We ran r2SCAN on L12 TiZn3 and found that its phonon-limited resistivity at 300 K is 18.8 μΩ cm.
When In2ZnZr (P4/mmm) is calculated with PBEsol, the phonon-limited resistivity at 300 K is 8.4 μΩ cm.
When Au2CdRb2 (Immm) is calculated with PBEsol, the phonon-limited resistivity at 300 K is 15.2 μΩ cm.
When B2GaTi3 (R3m) is calculated with PBEsol, the phonon-limited resistivity at 300 K is 58.9 μΩ cm.
When LiYZn4 (Cmmm) is calculated with r2SCAN, the phonon-limited resistivity at 300 K is 27.5 μΩ cm.
When CeHf3N4 (R-3m) is calculated with PBEsol, the phonon-limited resistivity at 300 K is 13.2 μΩ cm.
We ran r2SCAN on LaMgZn2 (Fm-3m) and found that its phonon-limited resistivity at 300 K is 18.3 μΩ cm.
We ran PBEsol on CsLa2Te3 (R3m) and found that its phonon-limited resistivity at 300 K is 81.5 μΩ cm.
We ran PBEsol on GaLi2Zn (F-43m) and found that its phonon-limited resistivity at 300 K is 6.7 μΩ cm.
We ran r2SCAN on IrNb3 (Pm-3n) and found that its phonon-limited resistivity at 300 K is 30.1 μΩ cm.
We ran r2SCAN on NbAs (niobium monoarsenide) (P-6m2) and found that its phonon-limited resistivity at 300 K is 26.1 μΩ cm. When NbAs (I41md) is measured, the resistivity is 281 μΩ cm (polycrystal, 300 K, four-probe).
We ran PBEsol on RhSn (P-62m) and found that its phonon-limited resistivity at 300 K is 6.3 μΩ cm.
When LaPtSi (I4_1md) is calculated with r2SCAN, the phonon-limited resistivity at 300 K is 117.8 μΩ cm. Experimentally, it has a resistivity of 230 μΩ cm (polycrystal, 300 K, four-probe a.c. bridge).
When AlNTi2 (P6_3/mmc) is calculated with r2SCAN, the phonon-limited resistivity at 300 K is 18.0 μΩ cm. When AlNTi2 (P63/mmc) is measured, the resistivity is 34.3 μΩ cm (300 K, residual resistivity ratio 2.8).
We ran r2SCAN on BeCu2 (I4/mmm) and found that its phonon-limited resistivity at 300 K is 4.1 μΩ cm.
We ran PBEsol on HoZn (Pm-3m) and found that its phonon-limited resistivity at 300 K is 70.8 μΩ cm.
When NaLaPd4 (F-43m) is calculated with r2SCAN, the phonon-limited resistivity at 300 K is 55.5 μΩ cm.
When L12 TiIr3 (Pm-3m) is calculated with PBEsol, the phonon-limited resistivity at 300 K is 11.8 μΩ cm.
We ran PBEsol on In2Zr (Cmmm) and found that its phonon-limited resistivity at 300 K is 21.2 μΩ cm.
We ran PBEsol on platinum cobalt oxide delafossite and found that its phonon-limited resistivity at 300 K is 4.0 μΩ cm. Measurements on it find a resistivity of 1.82 μΩ cm (in the basal plane, 295 K, ion-beam-patterned bars).
We ran PBEsol on Be2Pt3Sr (P6/mmm) and found that its phonon-limited resistivity at 300 K is 8.3 μΩ cm.
When Li2CaAu4 (I4/mmm) is calculated with PBEsol, the phonon-limited resistivity at 300 K is 8.9 μΩ cm.
We ran PBEsol on MgPd2Sn2 (P-3m1) and found that its phonon-limited resistivity at 300 K is 11.3 μΩ cm.
When IrReTi2 (Fm-3m) is calculated with r2SCAN, the phonon-limited resistivity at 300 K is 7.1 μΩ cm.
We ran r2SCAN on C2InSTi4 (P-6m2) and found that its phonon-limited resistivity at 300 K is 17.5 μΩ cm.
We ran r2SCAN on Cu2RbTe2 (I4/mmm) and found that its phonon-limited resistivity at 300 K is 42.1 μΩ cm.
When AsIrSr (P2_13) is calculated with r2SCAN, the phonon-limited resistivity at 300 K is 42.1 μΩ cm.
When AuPt (R-3m) is calculated with r2SCAN, the phonon-limited resistivity at 300 K is 4.1 μΩ cm. Experiment gives Au0.5Pt0.5 (alloy) a resistivity of 43.5 μΩ cm (quenched single-phase solid solution, approximate maximum near 50% Au).
We ran r2SCAN on SrCaNi2P2 (P63/mmc) and found that its phonon-limited resistivity at 300 K is 18.1 μΩ cm.
When B2 HfOs is calculated with r2SCAN, the phonon-limited resistivity at 300 K is 4.0 μΩ cm.
When CaZn2 (Imma) is calculated with r2SCAN, the phonon-limited resistivity at 300 K is 21.1 μΩ cm.
When Ti2SnC (titanium tin carbide) (R3m) is calculated with PBEsol, the phonon-limited resistivity at 300 K is 12.1 μΩ cm.